compound  space group  system  experiment  functional  remark  result
Ga₃In₂PSb₄  R3m  -  -  rSCAN  -  volume 30 Å³ per atom
In2GaAlSb4  Cm  -  -  PBE+D3  without LO-TO splitting  top zone-centre optical mode 306 cm⁻¹
AlAsFeMn  P2₁  ε_[100] = +1%, uniaxial  -  PET-OMat-S (machine-learned potential)  -  energy relative to the unstrained structure 0.714 meV/atom; uniaxial stress (tension positive) 1.716 GPa
Suzuki-type Cl₈CoLi₆  -  -  volume = 17.99 Å³/atom (diffraction)  PET-OMat-S (machine-learned potential)  -  volume 18 Å³ per atom